Computed values

compound & symmetry & system & method & remark & calculated energy gap [eV] & lab value \\
\hline
CsC$_8$ & P6/mmm & - & r2SCAN & - & 0.00 & CsC8 (phase not stated): band gap 0 eV (a metal, no gap) \\
NbInO$_4$ & Cmmm & ε$_{biax}$ = +2.4% in the (010) plane & HSE06@PBE & - & 3.90 & - \\
Ta$_2$N$_2$PCl & Pc & ε$_{biax}$ = -1% in the (010) plane & PBE & - & 0.00 & - \\
GaInCu$_2$O$_4$ & P$\bar{3}$m1 & - & PBEsol & - & 0.46 & - \\
Sc$_2$O$_3$ & R$\bar{3}$c & - & vdW-DF-cx & - & 4.23 & Sc2O3 (Ia-3): band gap 6.3 eV \\
Al$_2$CS & P3m1 & - & r2SCAN & - & 2.06 & - \\
CsPbClBr2 & P4/mmm & - & PBE0 & - & 2.77 & CsPbClBr2 (phase not stated): band gap 2.57 eV (polycrystal) \\
Y$_5$Si$_3$ & P6$_3$/mcm & -1.5% axial strain along [0001] at fixed cross-section & PBEsol & - & 0.00 & unstrained Y5Si3 (P63/mcm): band gap 0 eV (a metal, no gap) \\
TiZrHfN$_3$ & Imm2 & -1.5% [100] uniaxial strain & PBEsol & - & 0.00 & - \\
Ti2N2O & Cmc21 & -2% biaxial strain in the (100) plane & r2SCAN & - & 2.50 & - \\
Li2O & Fm-3m & -2% biaxial strain in the (111) plane & r2SCAN & - & 5.74 & unstrained Li2O (Fm-3m): band gap 8.0 eV \\
Cd3S2Se & P3m1 & - & GW (G₀W₀@PBE) & - & 1.28 & - \\
MoW$_2$O$_9$ & P$\bar{3}$m1 & - & HSE06@PBE & - & 1.94 & - \\
Hf$_2$SrBaO$_6$ & P4/mmm & +2% [110] uniaxial strain & HSE06@PBE & doubtful: the cells may differ in a second way, such as a distortion that only some of them made, so their differences needn't come from the stated change & 5.32 & - \\
Mo$_2$TiHf & P2/m & under an applied pressure of 1.5 GPa & BLYP & - & 0.00 & - \\
VMg$_2$O$_4$ & Fd$\bar{3}$m & NSP calculation & PBE+U & - & 0.00 & - \\
Ag5FBr4 & I4/mmm & at 6 GPa & PBE & - & 0.00 & - \\
TaHfN$_2$ & Amm2 & +3% [001] uniaxial strain & r2SCAN & - & 0.00 & - \\
PtHfS$_4$ & P2/m & - & PBE0+D3(BJ) & - & 1.99 & - \\
In2AlGaN4 & P3m1 & +1.6% uniaxial strain along [11-20] & PBE0@PBE & - & 2.31 & - \\
TiO$_2$(B) & C2/m & ε$_{biax}$ = -2% in the (001) plane & PBEsol & - & 2.87 & TiO2 (TiO2 (B), C2/m): band gap 3.0 eV (n-type) \\
LiKTe$_2$ & P6$_3$/mmc & under an applied pressure of 1.5 GPa & HSE06 & - & 0.61 & - \\
NaAs & P2$_1$2$_1$2$_1$ & under an applied pressure of 3 GPa & TPSS & doubtful: the cell may not be fully relaxed & 0.78 & - \\
PbGeCO6 & P2 & - & HSE06 & - & 2.46 & - \\
InAlP2 & Cm & - & HSE06@PBE & - & 2.34 & Al0.5In0.5P (alloy, F-43m): smallest direct gap 2.61 eV (film, 6e+17 carriers per cm³, p-type cladding layer in laser structure, photoreflectance) \\
GeC$_7$ & P$\bar{4}$3m & - & HSE06@PBE & - & 3.46 & - \\
MoSeTe & - & sheet, biaxial in-plane strain ε = +1.5% & WC & - & 0.00 & - \\
Ti$_3$HfO$_8$ & P$\bar{4}$m2 & +6.75% [110]/[001] shear strain & PBEsol & doubtful: the cells may differ in a second way, such as a distortion that only some of them made, so their differences needn't come from the stated change & 2.17 & - \\
BN & P$\bar{6}$m2 & ε$_{biax}$ = -1.5% in the (0001) plane & rev-vdW-DF2 & - & 4.37 & unstrained BN (P-6m2): optical gap 6.04 eV (deep-UV cryogenic micro-photoluminescence of the exciton) \\
In2GaAlO6 & P-6m2 & - & HSEsol & - & 3.42 & - \\
Pb2HfTaO6 & P4/mmm & -1% biaxial strain in the (001) plane & PBEsol & - & 0.00 & - \\
NbVO$_4$ & P2$_1$ & +3% axial strain along [100] at fixed cross-section & PBEsol & - & 0.00 & - \\